Task: estimate the r²SCAN+rVV10 result for cubic Ce3Au3Bi4 in I-43d.
Answer: heat of formation -0.8 eV/atom

Task: estimate the DFT (PBE) result for cubic LiGd2Cu in Fm-3m.
Answer: heat of formation 0.0 eV/atom

Task: estimate the DFT (r2SCAN) result for cubic SrMgRhH6 in F-43m.
Answer: heat of formation -0.4 eV/atom

Measurements on VPt3 (I4/mmm) find a formation enthalpy of -110 kJ/mol (direct synthesis calorimetry at 1473 K).
Task: estimate the DFT (PBE) result for Cu3Au-type VPt3 (spin polarization neglected).
Answer: heat of formation -0.4 eV/atom

Q: What does HSEsol give for cubic CsCu2Sb in Fd-3m?
A: The heat of formation is 0.1 eV/atom.

Q: What does DFT (r2SCAN) give for orthorhombic PrNiTeO6 in Pna21?
A: The heat of formation is -1.8 eV/atom.

Q: What does DFT (r2SCAN) give for orthorhombic FeNiB in Fmmm?
A: The heat of formation is -0.2 eV/atom.

Q: What does DFT (PBE) give for IrBe2 in I4/mmm?
A: The heat of formation is -0.5 eV/atom.

Q: What does DFT (r2SCAN) give for orthorhombic NpMnB4 in Pbam?
A: The heat of formation is -0.6 eV/atom.

Experiment gives BiBr3 (P21/c) a formation enthalpy of -276 kJ/mol (298 K).
Task: estimate the vdW-DF-cx result for monoclinic BiBr3 (bismuth bromide) in C2/m.
Answer: heat of formation -0.7 eV/atom

Experiment gives CaTe (NaCl type, Fm-3m) a formation enthalpy of -65 kcal/mol (298 K).
Task: estimate the r²SCAN+rVV10 result for CaTe in F-43m.
Answer: heat of formation -1.6 eV/atom

Q: What does DFT (r2SCAN) give for orthorhombic Mn2FeGe2 in Pnma?
A: The heat of formation is -0.1 eV/atom.

When NdFeO3 (Pnma) is measured, the formation enthalpy is -1358 kJ/mol, or -2.814 eV/atom (298.15 K, solid-state electrochemical cells and DSC).
Q: What does DFT (r2SCAN) give for rhombohedral NdFeO3 (neodymium orthoferrite) in R-3c?
A: The heat of formation is -2.7 eV/atom.

Task: estimate the r²SCAN+U result for hexagonal Cs2Co2O5 in P63.
Answer: heat of formation -1.2 eV/atom

Q: What does r²SCAN+rVV10 give for tetragonal Cs2PdI5Br in I4mm?
A: The heat of formation is -1.0 eV/atom.

Task: estimate the DFT (PBE) result for Ge in Fmmm.
Answer: heat of formation 0.2 eV/atom